According to r²SCAN+rVV10, K3NpSb2Se6 (C2/m) has a volume of 29.4 Å³ per atom.

Experimentally, C18H4Cl4N4S4 (P-1) has a volume of 13.47 Å³/atom (93 K, diffraction). At the r²SCAN+rVV10 level, C18H4Cl4N4S4 (P-1) shows a volume of 13.3 Å³ per atom.

According to r²SCAN+U+rVV10, ZnVCl4 (P2/m) has a volume of 21.3 Å³ per atom.

At the DFT-r2SCAN level, ZrPtZn3 (P2_1/m, no. 11) shows a volume of 15.7 Å³ per atom.

According to DFT-r2SCAN, Np2ClF6 (Immm, no. 71) has a volume of 15.5 Å³ per atom.

According to DFT-r2SCAN, Pd2Cu5Si (Pbam) has a volume of 12.5 Å³ per atom.

At the r²SCAN+rVV10 level, FeIn2TeSe3 (P1) shows a volume of 28.6 Å³ per atom.

According to DFT-r2SCAN, Mg2Pd4Pt3 (C2/m, no. 12) has a volume of 15.2 Å³ per atom.

According to r²SCAN+U+rVV10, CsFe2Cl8 (C2/m, no. 12) has a volume of 30.5 Å³ per atom.

At the DFT-r2SCAN level, La11Co5In (C2/m, no. 12) shows a volume of 28.7 Å³ per atom.

At the DFT-r2SCAN level, SrRhTeO6 (P-31c, no. 163) shows a volume of 14.1 Å³ per atom.

According to r²SCAN+U+rVV10, CsSrMnBr5 (C2/c, no. 15) has a volume of 38.9 Å³ per atom.

At the r²SCAN+rVV10 level, ScI4 (P-1, no. 2) shows a volume of 42.7 Å³ per atom.

At the DFT-r2SCAN level, PdAu8Al2 (C2/m, no. 12) shows a volume of 16.7 Å³ per atom.

At the r²SCAN+U level, Ca2AgPuO6 (C2/m, no. 12) shows a volume of 14.5 Å³ per atom.

At the DFT-r2SCAN level, GaNb2F11 (Ibam, no. 72) shows a volume of 16.7 Å³ per atom.

At the DFT-r2SCAN level, VRu6Si5 (Cmmm, no. 65) shows a volume of 12.5 Å³ per atom.

According to DFT-r2SCAN, TiTa5C3 (C2/m, no. 12) has a volume of 13.8 Å³ per atom.

According to DFT-r2SCAN, Mg2Ag4Ga (P1) has a volume of 17.8 Å³ per atom.

When BaCr10O15 (Cmce) is measured, the volume is 10.51 Å³/atom (diffraction). According to r²SCAN+U, BaCr10O15 (Cmce, no. 64) has a volume of 10.6 Å³ per atom.

According to r²SCAN+U, ordered NpBr0.5Cl2.5 (Pm, no. 6) has a volume of 26.8 Å³ per atom.

According to r²SCAN+rVV10, KHg2Br4 (P1, no. 1) has a volume of 33.1 Å³ per atom.

According to DFT-r2SCAN, Sc12Co6Ga (Im-3, no. 204) has a volume of 18.7 Å³ per atom.

According to DFT-r2SCAN, V3SbO9 (Cc, no. 9) has a volume of 16.8 Å³ per atom.

According to r²SCAN+U, MnTi2(PO4)3 (R-3c, no. 167) has a volume of 12.5 Å³ per atom.

At the r²SCAN+rVV10 level, CsBeCrSe3 (Cmcm) shows a volume of 24.4 Å³ per atom.

According to r²SCAN+rVV10, Fr2Pb3I8 (C2/m, no. 12) has a volume of 52.2 Å³ per atom.

When Ho3Si3O10F (P21/c) is measured, the volume is 12.30 Å³/atom (diffraction). At the DFT-r2SCAN level, Ho3Si3O10F (P2_1/c, no. 14) shows a volume of 12.2 Å³ per atom.

At the DFT-r2SCAN level, Zr2CuAs (Amm2, no. 38) shows a volume of 18.0 Å³ per atom.

At the DFT-r2SCAN level, VCuZn2 (P4/mmm, no. 123) shows a volume of 13.2 Å³ per atom.

According to r²SCAN+rVV10, Tl2CdBr2Cl2 (Ama2, no. 40) has a volume of 31.1 Å³ per atom.

According to r²SCAN+rVV10, CsMg3ZnAs3 (Pmm2, no. 25) has a volume of 25.5 Å³ per atom.